DFT-PBE predicts that GeMoSi₃W (space group #38) has a unit cell dimension a of 4.603 Å, a cell length b of 4.600 Å, a c lattice constant of 7.968 Å, a ρ_calc of 8.597 g/cm3, a nearest-neighbor distance averaged over all atoms of 2.622 Å and a minimum distance from W to its nearest neighbors of 2.622 Å. DFT-PBEsol gives Mo₂N₃W (space group #187) a unit cell dimension a of 2.826 Å, a c lattice constant of 17.04 Å, a ρ_calc of 11.77 g/cm3, a nearest-neighbor distance averaged over all atoms of 2.156 Å, a minimum distance from Mo to its nearest neighbors of 2.150 Å and a longest Mo–X distance (X = first-shell neighbor) of 2.177 Å. rev-vdW-DF2 predicts that ScGe2SbTe5 (space group P3m1) (+1.6% uniaxial strain along [1-100]) has a unit cell dimension a of 4.261 Å, a c lattice constant of 16.99 Å, a ρ_calc of 5.967 g/cm3, a nearest-neighbor distance averaged over all atoms of 2.920 Å, a minimum distance from Sb to its nearest neighbors of 2.963 Å and a longest Sb–X distance (X = first-shell neighbor) of 3.279 Å. DFT-PBEsol gives Co₂IrRh (space group #166) a unit cell dimension a of 2.618 Å, a c lattice constant of 24.90 Å, a ρ_calc of 13.92 g/cm3 and a nearest-neighbor distance averaged over all atoms of 2.565 Å. PBE+D3(BJ) predicts that zirconium(IV) telluride (space group #164) has a unit cell dimension a of 3.876 Å, a c lattice constant of 6.541 Å, a ρ_calc of 6.762 g/cm3 and a nearest-neighbor distance averaged over all atoms of 2.887 Å. Experiment gives it a = 3.952 Å (CdI2 type) and a density of 6.38 g/cm³. PBE+D3(BJ) predicts that S₇SeSn₂Ti₂ (space group #156) (uniaxial [1-100] strain of +0.8%) has a unit cell dimension a of 3.560 Å, a c lattice constant of 23.12 Å, a ρ_calc of 4.184 g/cm3 and an average transverse strain of -0.173 %. DFT-PBEsol predicts that Co₆FeMn (space group #123) (+0.8% (110) biaxial strain) (remark: doubtful) has a unit cell dimension a of 3.468 Å, a c lattice constant of 7.003 Å, a ρ_calc of 9.158 g/cm3, a nearest-neighbor distance averaged over all atoms of 2.437 Å, a minimum distance from Co to its nearest neighbors of 2.437 Å and a longest Co–X distance (X = first-shell neighbor) of 2.483 Å. DFT-PBEsol predicts that an ultrathin sheet of elemental phosphorus (uniaxial Δa/a0 = -0.8%, with a the shortest lattice vector) has a unit cell dimension a of 3.263 Å, a cell length b of 4.463 Å, a nearest-neighbor distance averaged over all atoms of 2.211 Å, a thickness between the outermost atoms of 2.119 Å, a minimum distance from P to its nearest neighbors of 2.211 Å and a longest P–X distance (X = first-shell neighbor) of 2.244 Å. DFT-r2SCAN predicts that BaCoF4 (space group Cmc21) (+0.5% biaxial strain in the (001) plane) has a unit cell dimension a of 4.207 Å, a cell length b of 14.51 Å, a c lattice constant of 5.853 Å, a ρ_calc of 5.061 g/cm3, a nearest-neighbor distance averaged over all atoms of 2.117 Å and a minimum distance from Ba to its nearest neighbors of 2.629 Å. As measured, BaCoF4 (Cmc21) has a = 4.21 Å (on the paper's own axes). As measured, unstrained BaCoF4 (Cmc21) has a density of 4.98 g/cm³ (single crystal). DFT-PBE predicts that C₃Hf₂NZr₂ (space group #160) (uniaxial [0001] strain of +1.5%) has a unit cell dimension a of 3.284 Å, a c lattice constant of 32.70 Å, a ρ_calc of 9.617 g/cm3, a nearest-neighbor distance averaged over all atoms of 2.303 Å, a minimum distance from Zr to its nearest neighbors of 2.290 Å and a longest Zr–X distance (X = first-shell neighbor) of 2.379 Å. PBE+U predicts that CsF₁₂Na₃V₂ (space group #115) has a unit cell dimension a of 6.083 Å and a c lattice constant of 7.796 Å. DFT-PBEsol gives BaCaHf₂O₆ (space group #25) (at 4 GPa) a unit cell dimension a of 4.084 Å, a cell length b of 5.781 Å, a c lattice constant of 5.848 Å, a ρ_calc of 7.582 g/cm3, a nearest-neighbor distance averaged over all atoms of 2.141 Å and a minimum distance from Ba to its nearest neighbors of 2.832 Å. DFT-r2SCAN gives CNbSY (space group #160) a unit cell dimension a of 3.457 Å, a c lattice constant of 18.45 Å, a ρ_calc of 5.893 g/cm3, a nearest-neighbor distance averaged over all atoms of 2.390 Å, a minimum distance from S to its nearest neighbors of 2.619 Å and a longest S–X distance (X = first-shell neighbor) of 2.827 Å. DFT-PBEsol predicts that TiGaAl (space group I41md) (+1% uniaxial strain along [001]) has a unit cell dimension a of 3.889 Å, a c lattice constant of 24.36 Å, a ρ_calc of 5.214 g/cm3, a nearest-neighbor distance averaged over all atoms of 2.680 Å, a minimum distance from Ti to its nearest neighbors of 2.682 Å and a longest Ti–X distance (X = first-shell neighbor) of 3.039 Å. DFT-PBEsol gives As₄CLa₄Ti (space group #187) (at 4 GPa) a unit cell dimension a of 9.117 Å, a c lattice constant of 4.048 Å, a ρ_calc of 5.215 g/cm3, a nearest-neighbor distance averaged over all atoms of 2.442 Å, a minimum distance from La to its nearest neighbors of 2.461 Å and a longest La–X distance (X = first-shell neighbor) of 2.804 Å. DFT (LDA) gives Hf4W (space group P-3m1) (at 0.5 GPa) a unit cell dimension a of 3.092 Å, a c lattice constant of 23.89 Å, a ρ_calc of 15.08 g/cm3, a nearest-neighbor distance averaged over all atoms of 2.930 Å and a W-site bond length averaged over the 12 nearest neighbours of 2.916 Å. DFT-PBE gives ordered TlCl₀.₅Br₀.₅ (space group #123) a unit cell dimension a of 3.975 Å, a c lattice constant of 7.946 Å, a ρ_calc of 6.931 g/cm3 and a nearest-neighbor distance averaged over all atoms of 3.422 Å. DFT-PBE gives Al₂AsBN₄ (space group #6) (+1.5% (001) biaxial strain) a unit cell dimension a of 5.266 Å, a cell length b of 2.928 Å, a c lattice constant of 5.172 Å, a ρ_calc of 4.076 g/cm3, a nearest-neighbor distance averaged over all atoms of 1.772 Å and a minimum distance from N to its nearest neighbors of 1.524 Å. DFT-PBE gives SnSiGe2 (space group I-42d) (+2% uniaxial strain along [001]) a unit cell dimension a of 5.877 Å, a c lattice constant of 11.95 Å, a ρ_calc of 4.699 g/cm3, a nearest-neighbor distance averaged over all atoms of 2.508 Å, a minimum distance from Ge to its nearest neighbors of 2.452 Å and a longest Ge–X distance (X = first-shell neighbor) of 2.676 Å. PBE+D3(BJ) predicts that ordered WS₀.₅Se₁.₅ (space group #156) (uniaxial [1-100] strain of -1.5%) has a unit cell dimension a of 3.213 Å, a c lattice constant of 12.65 Å, a ρ_calc of 9.262 g/cm3, a nearest-neighbor distance averaged over all atoms of 2.483 Å, a minimum distance from S to its nearest neighbors of 2.408 Å and a longest S–X distance (X = first-shell neighbor) of 2.419 Å. DFT-PBE predicts that ordered In₀.₅Ga₀.₅N (space group #156) has a unit cell dimension a of 3.398 Å, a c lattice constant of 11.12 Å, a ρ_calc of 6.345 g/cm3 and a nearest-neighbor distance averaged over all atoms of 2.034 Å. DFT-PBEsol predicts that HfN₅Ti₂Zr₂ (space group #71) (+0.5% (001) biaxial strain) has a unit cell dimension a of 3.136 Å, a cell length b of 4.447 Å, a c lattice constant of 15.60 Å, a ρ_calc of 8.043 g/cm3, a nearest-neighbor distance averaged over all atoms of 2.188 Å and a minimum distance from Hf to its nearest neighbors of 2.189 Å. PBE+U gives F₅KMnPd (space group #74) a unit cell dimension a of 6.384 Å, a cell length b of 7.609 Å and a c lattice constant of 10.84 Å. DFT-PBE gives CoGeIrSi (space group #4) (uniaxial [100] strain of -0.75%) a unit cell dimension a of 4.603 Å, a cell length b of 4.795 Å, a c lattice constant of 4.806 Å, a ρ_calc of 11.02 g/cm3, a nearest-neighbor distance averaged over all atoms of 2.346 Å and a minimum distance from Ge to its nearest neighbors of 2.376 Å. PBE+D3(BJ) predicts that 1T-platinum(IV) selenide has a unit cell dimension a of 3.772 Å, a c lattice constant of 4.808 Å, a ρ_calc of 9.897 g/cm3, a nearest-neighbor distance averaged over all atoms of 2.527 Å, a minimum distance from Se to its nearest neighbors of 2.527 Å and a longest Se–X distance (X = first-shell neighbor) of 2.527 Å. Measurements on it find a = 3.728, c = 5.081 Å (1T) and a density of 9.53 g/cm³. DFT-PBE gives Ag₂Ni₃Sn₂ (space group #12) (uniaxial [010] strain of +0.75%) a unit cell dimension a of 11.94 Å, a cell length b of 4.087 Å, a c lattice constant of 5.399 Å, a ρ_calc of 8.445 g/cm3, a nearest-neighbor distance averaged over all atoms of 2.594 Å and a minimum distance from Ag to its nearest neighbors of 2.654 Å. DFT-r2SCAN predicts that tetragonal lead(II) titanate (space group #99) (at 8 GPa) has a unit cell dimension a of 3.876 Å, a c lattice constant of 3.962 Å, a ρ_calc of 8.454 g/cm3, a nearest-neighbor distance averaged over all atoms of 2.020 Å, a minimum distance from O to its nearest neighbors of 1.819 Å and a longest O–X distance (X = first-shell neighbor) of 1.950 Å. When PbTiO3 (P4mm) at ambient pressure is measured, the density is 7.9 g/cm³ (single crystal). When PbTiO3 (tetragonal perovskite type, P4mm) at ambient pressure is measured, a = 3.896, c = 4.136 Å. DFT-PBE predicts that O₆RuSnSr₂ (space group #123) (at 8 GPa) (remark: not the ground state) has a unit cell dimension a of 3.954 Å, a c lattice constant of 8.061 Å, a ρ_calc of 6.468 g/cm3 and a nearest-neighbor distance averaged over all atoms of 2.139 Å. DFT-PBE gives AlCuHfO₆Ti (space group #146) a unit cell dimension a of 5.174 Å, a c lattice constant of 13.66 Å, a ρ_calc of 6.494 g/cm3 and a nearest-neighbor distance averaged over all atoms of 1.932 Å. DFT-PBEsol predicts that PbGeCSi (space group P3m1) (-1.2% biaxial strain in the (0001) plane) has a unit cell dimension a of 3.773 Å, a c lattice constant of 12.59 Å, a ρ_calc of 6.850 g/cm3, a nearest-neighbor distance averaged over all atoms of 2.208 Å, a minimum distance from C to its nearest neighbors of 1.875 Å and a longest C–X distance (X = first-shell neighbor) of 2.306 Å. DFT-PBE gives CGe₃ (space group #186) (+0.75% (0001) biaxial strain) a unit cell dimension a of 3.684 Å, a c lattice constant of 12.28 Å, a ρ_calc of 5.288 g/cm3, a nearest-neighbor distance averaged over all atoms of 2.151 Å, a minimum distance from C to its nearest neighbors of 2.012 Å and a longest C–X distance (X = first-shell neighbor) of 2.205 Å. DFT-PBEsol gives 15R-zinc monosulfide (space group #160) (at 3 GPa) a unit cell dimension a of 3.741 Å, a c lattice constant of 45.93 Å, a ρ_calc of 4.361 g/cm3, a nearest-neighbor distance averaged over all atoms of 2.292 Å, a minimum distance from S to its nearest neighbors of 2.291 Å and a longest S–X distance (X = first-shell neighbor) of 2.296 Å. In the lab, ZnS (15R, R3m) at ambient pressure shows a = 3.82, c = 46.8 Å (hexagonal axes). In the lab, ZnS (hexagonal, P63mc) at ambient pressure shows a density of 4.09 g/cm³.